r²SCAN run on WZn₃N₄ (Pmn2₁) finished: ΔHf = -0.42 eV per atom
rev-vdW-DF2 run on CuLiO (I4/mmm) finished: ΔHf = -1.29 eV per atom [experimental value: formation enthalpy = -391.1 kJ/mol, or -1.351 eV/atom (powder, 298 K, HCl solution calorimetry at room temperature)]
r²SCAN run on Sc2CrO6 (C222) finished: ΔHf = -2.81 eV per atom
HSE06+D3 run on Sr3Pb5TeBr14 (Cm) finished: ΔHf = -1.48 eV per atom
r²SCAN+rVV10 run on BiYPbSe₄ (P2/m) finished: ΔHf = -1.09 eV per atom
r²SCAN run on ordered Sr₀.₅Ca₀.₅Tl₇ (P4/mmm) finished: ΔHf = -0.13 eV per atom
r²SCAN run on D022 Ni₃V finished: ΔHf = -0.22 eV per atom
r²SCAN run on Li2WO4 (I41/amd) finished: ΔHf = -2.42 eV per atom [experimental value: Li2WO4 (hexagonal, R-3): formation enthalpy = -1603.7 kJ/mol, or -2.3745 eV/atom (298 K)]
HSE run on SnAlAcSrO₆ (R3) finished: ΔHf = -2.82 eV per atom
r²SCAN+D4 run on TiH₂Se₄ (P2₁) finished: ΔHf = -0.52 eV per atom
r²SCAN run on CaP₂O₆ (Pbca), without spin polarization finished: ΔHf = -2.69 eV per atom [experimental value: CaP2O6 (amorphous): formation enthalpy = -587 kcal/mol, or -2.828 eV/atom (298 K, glassy)]
r²SCAN run on Cs2Ni3S4 (Fmmm) finished: ΔHf = -0.90 eV per atom
r²SCAN run on InHgAg₅Pd (P4/mmm) finished: ΔHf = -0.11 eV per atom
GGA-PBEsol run on Nb₅Zr₂ (I4/mmm) finished: ΔHf = 0.03 eV per atom
r²SCAN run on Th2PoTe (P4/mmm) finished: ΔHf = -1.07 eV per atom
r²SCAN+D4 run on GaTeI (P3̄m1) finished: ΔHf = -0.47 eV per atom